{"formula": "MoTe2", "sg": "P21/m", "case": "sheet, 3 layers", "xc": "PBE+rVV10L", "vacuum work function [eV]": 4.51, "measured": "MoTe2 (1T' (monoclinic), P21/m): work function 4.5 eV (film, UPS)"}
{"formula": "A15 Ta", "case": "(0 0 1) facet, 3.3 Å film", "xc": "PBE+rVV10L", "vacuum work function [eV]": 4.36, "measured": "Ta (Im-3m): work function 4.15 eV (single crystal, (001) face)"}
{"formula": "CuSn4 intermetallic", "case": "(110)-oriented film, about 8 Å thick, with Au for the outermost Sn", "xc": "DFT (PBE)", "vacuum work function [eV]": 4.09}
{"formula": "GdCuAs2 (gadolinium copper arsenide)", "sg": "P4/nmm", "case": "(1 0 0) facet, 5.9 Å film", "xc": "DFT (PBE)", "vacuum work function [eV]": 4.30}
{"formula": "CNNb2", "sg": "Imm2", "case": "(1 0 0) facet, 9.0 Å film", "xc": "DFT (PBE)", "vacuum work function [eV]": 3.97}
{"formula": "HfTaSi (hafnium tantalum silicide)", "sg": "Ima2", "case": "(0 1 0) facet, 12.6 Å film", "xc": "DFT (r2SCAN)", "vacuum work function [eV]": 3.47}
{"formula": "ZrTiSi4 (zirconium titanium silicide)", "sg": "F222", "case": "(1 1 0) facet, 6.4 Å film", "xc": "DFT (PBEsol)", "vacuum work function [eV]": 4.04}
{"formula": "Pd", "case": "(311)-oriented film, about 10 Å thick", "xc": "DFT (LDA)", "vacuum work function [eV]": 5.34}
{"formula": "B2 ScAl", "sg": "Pm-3m", "case": "(110) surface, 21.3 Å film", "xc": "WC", "vacuum work function [eV]": 3.70}
{"formula": "Au2Al intermetallic", "case": "(001)-oriented film, about 9 Å thick, with Ga for the outermost Au", "xc": "DFT (PBE)", "remark": "doubtful", "vacuum work function [eV]": 4.34}
{"formula": "CoAgCu2", "sg": "P-6m2", "case": "(11-20) surface, 5.2 Å film", "xc": "DFT (r2SCAN)", "vacuum work function [eV]": 4.29}
{"formula": "Re2AlB2", "sg": "Cmmm", "case": "(110) surface, 5.9 Å film", "xc": "DFT (r2SCAN)", "vacuum work function [eV]": 4.83}